{"formula": "InTe", "sg": "No. 225", "case": "at 6 GPa", "observed": "InTe (Fm-3m) at ambient pressure: volume 29.22 Å³/atom (diffraction)", "xc": "DFT-PBEsol", "atomic volume [Å^3/atom]": 26.5}
{"formula": "SiGe", "sg": "Pmma", "case": "-1% biaxial strain in the (001) plane", "xc": "PET-OMat-S (machine-learned potential)", "atomic volume [Å^3/atom]": 21.7}
{"formula": "GeSi₃", "sg": "No. 115", "case": "-1.6% (001) biaxial strain", "xc": "Tersoff (force field)", "atomic volume [Å^3/atom]": 20.3}
{"formula": "TiMo2Al", "sg": "P4/mmm", "xc": "AM05", "atomic volume [Å^3/atom]": 15.4}
{"formula": "wurtzite CdTe", "observed": "CdTe (F-43m): volume 34.01 Å³/atom (diffraction)", "xc": "MACE-MPA-0 (machine-learned potential)", "atomic volume [Å^3/atom]": 36.9}
{"formula": "Li₃Au", "sg": "No. 225", "case": "-1.5% uniaxial deformation along [001]", "observed": "unstrained Li3Au (Fm-3m): volume 15.64 Å³/atom (diffraction)", "xc": "DFT-PBE", "atomic volume [Å^3/atom]": 15.4}
{"formula": "rock salt LaTe", "sg": "No. 225", "observed": "volume 33.32 Å³/atom (diffraction)", "xc": "DFT (r2SCAN)", "atomic volume [Å^3/atom]": 34.2}
{"formula": "InBP2", "sg": "R3m", "xc": "PET-OMAD-S (machine-learned potential)", "atomic volume [Å^3/atom]": 17.7}
{"formula": "WMoC", "sg": "No. 119", "xc": "PET-MAD-S 1.6 (machine-learned potential)", "atomic volume [Å^3/atom]": 12.4}
{"formula": "chalcopyrite CuInTe₂", "observed": "volume 29.33 Å³/atom (diffraction)", "xc": "DFT (LDA)", "atomic volume [Å^3/atom]": 28.7}
{"formula": "rock salt ZrC", "observed": "volume 12.98 Å³/atom (298 K, diffraction)", "xc": "BLYP", "atomic volume [Å^3/atom]": 13.5}
{"formula": "CoAl₃", "sg": "No. 123", "xc": "DFT-PBEsol", "atomic volume [Å^3/atom]": 13.9}
{"formula": "Ga₃P₂Sb", "sg": "No. 119", "xc": "DFT-PBEsol", "atomic volume [Å^3/atom]": 22.7}
{"formula": "B3 ZnO", "observed": "ZnO (P63mc): volume 11.90 Å³/atom (298 K, diffraction)", "xc": "WC", "atomic volume [Å^3/atom]": 11.7}
{"formula": "AlB2-type NbB₂", "case": "+1% (112̄0) biaxial strain", "xc": "DFT (r2SCAN)", "atomic volume [Å^3/atom]": 9.4}
{"formula": "fluorite-type CoSi₂", "sg": "No. 225", "case": "at 2 GPa", "observed": "CoSi2 (Fm-3m) at ambient pressure: volume 12.87 Å³/atom (diffraction)", "xc": "GFN1-xTB (tight binding)", "atomic volume [Å^3/atom]": 13.5}
{"formula": "Li", "sg": "No. 229", "case": "at 1 GPa", "observed": "Li (Im-3m) at ambient pressure: volume 21.05 Å³/atom (20 K, diffraction)", "xc": "DFT-PBEsol", "atomic volume [Å^3/atom]": 19.0}
{"formula": "zinc-blende CdS", "sg": "F-43m", "observed": "volume 24.81 Å³/atom (diffraction)", "xc": "DFT-PBE", "atomic volume [Å^3/atom]": 25.9}
{"formula": "CsCl-type YRh", "observed": "volume 19.77 Å³/atom (diffraction)", "xc": "DFT-PBEsol", "atomic volume [Å^3/atom]": 19.3}
{"formula": "cubic BN", "observed": "volume 5.91 Å³/atom (diffraction)", "xc": "DFT-PBE", "atomic volume [Å^3/atom]": 6.0}
{"formula": "B1 MgS", "case": "-1.5% uniaxial deformation along [110]", "observed": "unstrained MgS (Fm-3m): volume 17.61 Å³/atom (diffraction)", "xc": "DFT (r2SCAN)", "atomic volume [Å^3/atom]": 17.4}
{"formula": "CdPbSnSe3", "sg": "P3m1", "xc": "PET-OMAD-S (machine-learned potential)", "atomic volume [Å^3/atom]": 25.6}
{"formula": "LiCu₃", "sg": "No. 221", "xc": "DFT-PBEsol", "atomic volume [Å^3/atom]": 11.4}
{"formula": "beta-Pd3Mg", "sg": "Pm-3m", "xc": "DFT-PBE", "atomic volume [Å^3/atom]": 15.6}
{"formula": "rock salt TaC", "sg": "No. 225", "observed": "volume 11.04 Å³/atom (diffraction)", "xc": "DFT-PBE", "atomic volume [Å^3/atom]": 11.2}
{"formula": "Mg₄SnGe", "sg": "No. 123", "xc": "revPBE", "atomic volume [Å^3/atom]": 24.9}
{"formula": "InAlSb₂", "sg": "No. 115", "case": "-2.25% (001) biaxial strain", "xc": "DFT (LDA)", "atomic volume [Å^3/atom]": 30.6}
{"formula": "VWN", "sg": "No. 129", "xc": "DFT-PBE", "atomic volume [Å^3/atom]": 11.2}
{"formula": "YNiSb", "sg": "F-43m", "observed": "volume 20.96 Å³/atom (diffraction)", "xc": "DFT (LDA)", "atomic volume [Å^3/atom]": 19.9}
{"formula": "zinc blende InP", "case": "at 2 GPa", "observed": "InP (F-43m) at ambient pressure: volume 25.41 Å³/atom (diffraction)", "xc": "GFN1-xTB (tight binding)", "atomic volume [Å^3/atom]": 25.9}
{"formula": "Ag", "sg": "Im-3m", "observed": "Ag (Fm-3m): volume 17.06 Å³/atom (diffraction)", "xc": "MACE-MPA-0 (machine-learned potential)", "atomic volume [Å^3/atom]": 18.3}
{"formula": "Cd₃Se₂Te", "sg": "No. 164", "xc": "DFT-PBEsol", "atomic volume [Å^3/atom]": 23.9}